Simulation summary

According to r2SCAN, Bi2 Nb1 Zr8 (C2/m) has a mean atomic volume of 22.9 Å³ per atom.

At the r2SCAN+U+rVV10 level, Br6 Li2 Sn1 V1 (R3) shows a mean atomic volume of 25.9 Å³ per atom.

At the r2SCAN+rVV10 level, Tl3SrGa3I8 (R-3m) shows a mean atomic volume of 40.4 Å³ per atom.

At the r2SCAN level, Ni2 Zn1 (P-3m1) shows a mean atomic volume of 11.2 Å³ per atom.

At the r2SCAN+rVV10 level, Ag1 Ce1 Cl6 (C2/m) shows a mean atomic volume of 28.4 Å³ per atom.

At the r2SCAN level, Hf1 Nb1 Zn4 (F-43m) shows a mean atomic volume of 15.4 Å³ per atom.

As measured, Ce1 Os1 Si1 (P4/nmm) has a volume of 20.02 Å³/atom (diffraction). According to r2SCAN, Ce1 Os1 Si1 (P4/nmm) has a mean atomic volume of 20.4 Å³ per atom.

At the r2SCAN+rVV10 level, C24H32Br2N4O6 (P-1) shows a mean atomic volume of 9.2 Å³ per atom.

According to r2SCAN, Au2 In1 Sr2 (P4/mbm) has a mean atomic volume of 27.8 Å³ per atom.

According to r2SCAN, Li2 Mg1 Se4 Te1 (Imma) has a mean atomic volume of 21.6 Å³ per atom.

According to r2SCAN, La2 N5 Ta1 V1 (P2_1) has a mean atomic volume of 13.8 Å³ per atom.

According to r2SCAN, Au1 Ni1 P2 Sr2 (P-6m2) has a mean atomic volume of 21.6 Å³ per atom.

According to r2SCAN, Ti2PtSi2 (C2/m) has a mean atomic volume of 15.1 Å³ per atom.

According to r2SCAN, Co5 Ga7 Y1 (Imm2) has a mean atomic volume of 13.9 Å³ per atom.

According to r2SCAN, Mo1 O12 Pr6 (R-3) has a mean atomic volume of 15.6 Å³ per atom.

According to r2SCAN, δ-holmium(III) sulfide has a mean atomic volume of 23.4 Å³ per atom.

At the r2SCAN+rVV10 level, Ag1 K2 Se4 U1 (P2/m) shows a mean atomic volume of 27.6 Å³ per atom.

At the r2SCAN level, ScHfZr (I4mm) shows a mean atomic volume of 23.5 Å³ per atom.

According to r2SCAN+rVV10, BaAgCmSe3 (Cmcm) has a mean atomic volume of 27.3 Å³ per atom.

In the lab, KNbO3 (P4mm) shows a volume of 12.98 Å³/atom (diffraction). According to r2SCAN, tetragonal potassium niobate has a mean atomic volume of 13.0 Å³ per atom.

According to r2SCAN+rVV10, C14H15ClN2O (P-1) has a mean atomic volume of 9.1 Å³ per atom.

At the r2SCAN level, F9 K1 Zn3 (P6/mmm) shows a mean atomic volume of 13.7 Å³ per atom.

According to r2SCAN+U, Fe1 O6 Pt1 Sn1 (P4_2nm) has a mean atomic volume of 11.2 Å³ per atom.

At the r2SCAN+U+rVV10 level, NiF3 (P2/m) shows a mean atomic volume of 13.2 Å³ per atom.

According to r2SCAN, In6 Y1 Zr5 (Immm) has a mean atomic volume of 22.6 Å³ per atom.

At the r2SCAN level, Ba4 Lu1 O8 Sb1 (Cmmm) shows a mean atomic volume of 16.8 Å³ per atom.

At the r2SCAN level, Al6 La4 O15 (C2/c) shows a mean atomic volume of 13.5 Å³ per atom.

At the r2SCAN level, Rh1 Ti6 Zn5 (Immm) shows a mean atomic volume of 15.2 Å³ per atom.

According to r2SCAN, B2 C1 Fe2 Sc1 (I4/mmm) has a mean atomic volume of 10.4 Å³ per atom.

According to r2SCAN+U, CuPtO2 (Pmmm) has a mean atomic volume of 11.9 Å³ per atom.

In the lab, Cs1 Na1 O5 Si2 (Pna21) shows a volume of 15.50 Å³/atom (diffraction). According to r2SCAN, Cs1 Na1 O5 Si2 (Pna2_1) has a mean atomic volume of 15.7 Å³ per atom.

According to r2SCAN, La5Al4 (C2/m) has a mean atomic volume of 28.3 Å³ per atom.